DFT results

Task: estimate the revPBE result for HfTiN2 [P4/mmm] (-0.5% biaxial strain in the (100) plane).
Answer: N(E) within ~0.2 eV of EF 0.391 states/eV per atom and average vF 7.694 10⁵ m/s

Task: estimate the CHGNet 0.3.0 (machine-learned potential) result for Fe2Co3Pt3 [P-4m2] (-1.6% biaxial strain in the (001) plane).
Answer: volume 13 Å³/atom

Task: estimate the PBEsol result for InScY6N8 [R-3m, rhombohedral].
Answer: formation enthalpy -1.6 eV atom⁻¹

Q: What does PBE give for CuCo2 [I4/mcm, tetragonal] (at a pressure of 9 GPa)?
A: The magnetic moment is 1.1 μB/atom.

Task: estimate the PET-MAD-S 1.6 (machine-learned potential) result for TlCsAs2F12 [P-1, triclinic] ((001) in-plane biaxial strain of -3.6%).
Answer: total energy per atom referenced to zero strain 3.841 meV atom⁻¹ and average in-plane normal stress (+ tensile, − compressive) -1.100 GPa

Task: estimate the rev-vdW-DF2 result for B3PAs2 [Imm2, orthorhombic] ((100) in-plane biaxial strain of +2.4%).
Answer: lowest zone-center optical phonon frequency (negative if imaginary) 179.8 cm-1

Q: What does PBEsol give for AlCu2ScO4 [C2/m, monoclinic]?
A: The volume is 11 Å³/atom.

Q: What does PBE give for B2 CoSi (remark: without LO-TO splitting)?
A: The ω_max(Γ) is 265 cm-1.
Experimentally, CoSi (B20 cubic, P213) has a highest zone-centre phonon of 423.4 cm⁻¹ (single crystal, 40 K, inelastic neutron scattering).

Q: What does LDA give for a sheet of Sb4S3Se3 (+2% biaxial strain in its plane) (remark: doubtful)?
A: The E_vac − E_VBM is 5.7 eV.

Task: estimate the PBE result for triclinic Al11Mn4.
Answer: volume 14 Å³/atom
When it is measured, the volume is 14.45 Å³/atom (diffraction).

Q: What does PBE give for CuInH2O2 [P-4m2, tetragonal] (at a pressure of 4 GPa) (remark: doubtful)?
A: The N(E) within ~0.2 eV of EF is 0.099 states/eV per atom.

Q: What does r2SCAN give for tetragonal WMgSr2O6 ((001) in-plane biaxial strain of -2%)?
A: The calculated electronic band gap is 3.6 eV.
When unstrained WMgSr2O6 (I4/m) is measured, the optical gap is 3.6 eV (onset of absorption, approximate).

Task: estimate the PBEsol result for LaSiGeTaO8 [I-4m2] (+0.75% biaxial strain in the (100) plane).
Answer: unit cell dimension c 6.178 Å, density 6.083 g/cm^3, average nearest-neighbor distance 1.805 Å, minimum first-shell distance around O 1.675 Å, first-shell O bond distance (max.) 1.774 Å and lattice strain perpendicular to the (100) planes -0.418 %

Q: What does PET-OMAD-S (machine-learned potential) give for NiAs-type TiSb (P63/mmc before relaxation)?
A: The volume is 21 Å³/atom.
Experimentally, it has a volume of 22.91 Å³/atom (diffraction).

Task: estimate the MACE-MPA-0 (machine-learned potential) result for Na3Cl2Br [P-6m2, hexagonal].
Answer: formation enthalpy -1.8 eV atom⁻¹

Task: estimate the PBEsol result for PtAu [P-6m2].
Answer: volume 16 Å³/atom

Task: estimate the PBEsol result for Mn2Nb2TaSc [Imm2, orthorhombic] (at a pressure of 5 GPa).
Answer: volume 15 Å³/atom

Task: estimate the PBE0 result for tetragonal Cu2S (uniaxial strain ε = -1% along [110]).
Answer: calculated electronic band gap 2.4 eV
Experiment gives unstrained Cu2S (γ) a band gap of 1.21 eV (300 K, bulk sample, transmission and reflection).

Q: What does LDA give for cotunnite HfO2 [Pnma] (+2% biaxial strain in the (010) plane)?
A: The volume is 10 Å³/atom.
When unstrained HfO2 (P21/c) is measured, the volume is 11.53 Å³/atom (diffraction).

Q: What does PBEsol give for LaPd2Ga3 [P6/mmm] (+2.4% biaxial strain in the (10-10) plane)?
A: The volume is 18 Å³/atom.
When unstrained LaPd2Ga3 (P6/mmm) is measured, the volume is 18.29 Å³/atom (diffraction).

Task: estimate the rev-vdW-DF2 result for PbSnO2 [Cmc2_1, orthorhombic] ((001) in-plane biaxial strain of +3%).
Answer: first-shell Pb bond distance (max.) 2.573 Å and lattice strain perpendicular to the (001) planes -2.545 %

Task: estimate the PBEsol result for TaWCN [Cm] (+3% uniaxial strain along [010]).
Answer: first-shell W bond distance (max.) 2.241 Å and mean strain normal to the load axis -0.658 %

Task: estimate the HSE06@PBE result for ZrO2 [P4_2/nmc, tetragonal] (uniaxial strain ε = +1.2% along [001]).
Answer: calculated electronic band gap 6.1 eV
Measurements on unstrained ZrO2 (tetragonal, P42/nmc) find a band gap of 5.8 eV.

Task: estimate the PET-OMat-S (machine-learned potential) result for Hg4RbAs3 [P4/mmm, tetragonal] (remark: doubtful: it relaxed to a cell whose proportions differ from the given one's by over 8%; without LO-TO splitting).
Answer: ω_max(Γ) 175 cm-1